DFT results

| Compound | Symmetry | System | Method | Remark | Result | expt. |
|---|---|---|---|---|---|---|
| CGe3Si3Sn | R3m | neutral antisite carbon on the silicon sublattice (CSi), 32-atom supercell, referenced to the pure elements | SCAN | doubtful: it includes the strain energy of another functional's geometry | formation energy 3.35 eV | - |
| GeO8Si2Sn | Cmmm | - | DFT-PBE | - | lattice constant a 6.207 Å; lattice constant b 6.371 Å; lattice constant c 5.785 Å | - |
| Ga4Ru3 | P-1 | neutral missing gallium atom (VGa) (6-fold site), 35-site supercell, μ_Ga at the Ga-rich limit | DFT-PBE | doubtful: it includes the strain energy of another functional's geometry | formation energy 1.62 eV | - |
| corundum-type In2S3 | - | (0001) surface, 8.8 Å thick film | DFT (LDA) | - | ionization energy 6.96 eV | - |
| Al2O4Zn spinel | - | neutral interstitial hydrogen atom (H_i), cell size N_atoms = 28 | DFT (LDA) | - | calculated widest gap near the Fermi level 1.331 eV; calculated gap between filled and empty levels 0.263 eV | - |
| AsCr2Sb | Pmn21 | - | DFT (LDA) | - | magnetic moment 1.25 μB per atom | - |
| GeSiO4 | Cmmm | (010) surface, 12.3 Å film | DFT (r2SCAN) | - | surface energy 1.26 J/m² | - |
| MoAl5 | P6322 | neutral Mo vacancy, 48-atom cell | DFT (r2SCAN) | - | density of states within about 0.4 eV of the Fermi level 0.223 states/eV per atom | - |
| GeSi3Ti2 | C2 | - | DFT-PBEsol | - | volume 14.3 Å³ per atom | - |
| BaSi4Sr | C2221 | (110) surface, 20.0 Å thick film | RPBE | - | work function 3.18 eV | - |
| AlCNbTi | P-3m1 | - | DFT-PBEsol | - | density of states within about 0.2 eV of the Fermi level 0.302 states/eV per atom | - |
| Ba3S6Sr | Imm2 | - | PET-OMat-S+D3(BJ) (machine-learned potential) | - | formation energy -1.79 eV per atom | - |
| C2TaTi | Pmmn | vanadium-for-titanium substitution, 1/8 substitution | DFT-PBEsol | - | density of states within about 0.4 eV of the Fermi level 0.310 states/eV per atom | - |
| S5Se3W4 | P3m1 | - | PBE+D3(BJ) | - | lattice constant a 3.198 Å; lattice constant c 24.74 Å | - |
| Ga2In2P3Sb | Fmm2 | - | DFT-PBE | doubtful: it includes the strain energy of another functional's geometry | energy of mixing from InGaSb2 and InGaP2 in the P-4m2 structure 33.38 meV/atom | - |
| O5Ta2 | Pbam | - | MACE-MPA-0 (machine-learned potential) | - | volume 17.4 Å³ per atom | O5Ta2 (Pmmm): volume 12.73 Å³/atom (diffraction) |